RhIrY2 (#225), Ag_Ir, substituted fraction x = 1/8 | optPBE-vdW (remark: doubtful: it includes the strain energy of another functional's geometry) | energy of substitution 1.2 eV
Ga2Mg6Sr (#123), Al_Mg (site 1 of 3), substituted fraction x = 1/24 | PBEsol+D3(BJ) (remark: doubtful: it includes the strain energy of another functional's geometry) | energy of substitution 0.0 eV
Rh9Sc2La (#12) | optB88-vdW | near-Fermi-level density of states (DOS, window half-width ≈ 0.4 eV) 1.013 states/eV per atom
3C-IrSrO3 (100) surface, 11.2 Å thick film | HSE06 | calculated band-gap energy 0.0 eV; vs experiment: bulk IrSrO3 (Pnma): band gap 0 eV (a metal, no gap)
Sn2Ag5Pd (#156) | PET-OMAD-S (machine-learned potential) | E_form 0.0 eV atom⁻¹
A15 InNb3 | LDA (VWN) | near-Fermi-level density of states (DOS, window half-width ≈ 0.4 eV) 1.367 states/eV per atom
GaPd2Ba (10-10) surface (#166), 7.6 Å thick film | SOGGA (remark: doubtful) | near-Fermi-level density of states (DOS, window half-width ≈ 0.2 eV) 0.655 states/eV per atom
Ni3Fe2Mn (#38) | PBEsol | near-Fermi-level density of states (DOS, window half-width ≈ 0.2 eV) 1.374 states/eV per atom | spin polarisation of the electronic states near the Fermi level -2.55 % | modulus of rigidity (Hill average) 74.11 GPa | aggregate Young's modulus Y (VRH) 187.4 GPa | maximum local spin moment 2.665 Bohr magnetons | Poisson's ratio (Voigt–Reuss–Hill average) 0.265
BiPdMg4 (#15) | PBEsol | near-Fermi-level density of states (DOS, window half-width ≈ 0.4 eV) 0.355 states/eV per atom
FeNbScSiGe (#8) | HSE06 (remark: doubtful: it includes the strain energy of another functional's geometry) | E_form -0.4 eV atom⁻¹
ZnCuRhHf (#216) | PBEsol | B0 168 GPa
Mo2W2Ta3 (010) surface (#2), 11.9 Å thick film | TM | work function φ 4.2 eV